DFT results

wurtzite InN (No. 186), +1% biaxial strain in the (0001) plane by LDA (remark: doubtful: the gap is so narrow that the bands may be crossed or inverted) -> theoretical minimum vertical band gap 0.043 eV [experiment: unstrained InN (wurtzite, P63mc): band gap 0.69 eV (298 K)]
half-Heusler LuPdBi by rev-vdW-DF2 -> average volume per atom 25 Å³ per atom
L10 FeNi (P4/mmm), at 1.5 GPa by SCAN -> average DOS within approximately ±0.2 eV of the Fermi level 0.618 states/eV per atom, average band velocity magnitude at EF 5.002 10⁵ m/s, electron spin polarization in an energy window around EF -51.47 %, largest atomic spin magnetic moment 2.889 μB [experiment: FeNi (alloy, Fm-3m) at ambient pressure: ordered moment 2.6 μB (for Fe, neutron diffuse scattering)]
Sr4Mn2Fe7O17 (No. 1) by r2SCAN -> net magnetic moment μ 0.5 μB/atom
tetragonal BaO2 (No. 139), +1% uniaxial strain along [100] by PBEsol -> average volume per atom 16 Å³ per atom [experiment: unstrained BaO2 (I4/mmm): volume 16.33 Å³/atom (diffraction)]
rock-salt ZnO, +3% biaxial strain in the (001) plane by PBE -> average volume per atom 10 Å³ per atom [experiment: unstrained ZnO (P63mc): volume 11.90 Å³/atom (293 K, diffraction)]
Cr2B (No. 140) by r2SCAN -> crystallographic density Dx 6.902 g/cm3, average nearest-neighbour interatomic distance 2.160 Å, a 5.106 Å, unit-cell parameter c 4.238 Å, mean distance between the chromium site and the 15 closest atoms 2.508 Å [experiment: density 6.53 g/cm³ (CuAl2 type, theoretical (X-ray) density), a = 5.18, c = 4.32 Å (CuAl2 type)]
In6GaP5As2 (No. 107) by r2SCAN -> formation enthalpy -0.1 eV per atom
K2V2OF10 (P2/c) by PBE+U -> average volume per atom 17 Å³ per atom
Mo12NiAl3 (No. 47) by PBE -> largest atomic spin magnetic moment 0.000 μB
NbZrO4 (No. 115) by LDA -> theoretical energy gap 0.0 eV
Pb2SnTiO6 (P4mm) by PBEsol+U (remark: doubtful: it includes the strain energy of another functional's geometry) -> E − E(P4/mmm) -13.41 meV atom⁻¹
B2NP (No. 187), at 3 GPa by GFN1-xTB (tight binding) (remark: without LO-TO splitting) -> maximum zone-center phonon frequency (no LO-TO splitting) 1381 cm-1
ScSb3SeTe5 (No. 8) by LDA -> average volume per atom 30 Å³ per atom
Rb2TlVF6 (P-1) by PBE+U -> theoretical E_CBM − E_VBM over the mesh k-points only (may exceed the true Eg, taken as 0 if below 0.1 eV) 2.59 eV
RuNiSi4 (No. 166), at 2.5 GPa by rev-vdW-DF2 -> theoretical energy gap 0.0 eV
In2GaAlN4 (No. 6), +2% uniaxial strain along [010] by GLLB-SC -> theoretical energy gap 1.5 eV
L12 Pt3In, +0.8% biaxial strain in the (111) plane by r2SCAN -> N(EF) 0.756 states/eV per atom, average band velocity magnitude at EF 4.095 10⁵ m/s
Nd2VB2 (No. 62) by PBE -> average volume per atom 20 Å³ per atom
wolframite-type FeWO4, +1.6% uniaxial strain along [001] by PBE -> net magnetic moment μ 0.7 μB/atom
InGaP2 (P3m1) by PBEsol (remark: without LO-TO splitting) -> maximum zone-center phonon frequency (no LO-TO splitting) 353 cm-1 [experiment: InGaP2 (alloy, F-43m): highest zone-centre phonon 372 cm⁻¹ (infrared transmission)]
In2SeS (No. 160) by SevenNet-l3i5+D3(BJ) (machine-learned potential) -> min. optical phonon freq. at Γ (imag. as negative) 32.04 cm-1
BiSbTe3 (No. 160) by PBE+D3(BJ) (remark: without LO-TO splitting) -> maximum zone-center phonon frequency (no LO-TO splitting) 159 cm-1 [experiment: BiSbTe3 (alloy, R-3m): highest zone-centre phonon 155.5 cm⁻¹ (Raman)]
ScFeRh (No. 74), -3% biaxial strain in the (001) plane by PBE -> average DOS within approximately ±0.2 eV of the Fermi level 0.842 states/eV per atom, electron spin polarization in an energy window around EF 3.39 %, largest atomic spin magnetic moment 2.068 μB, direction-averaged in-plane stress σip (positive for tension) -6.836 GPa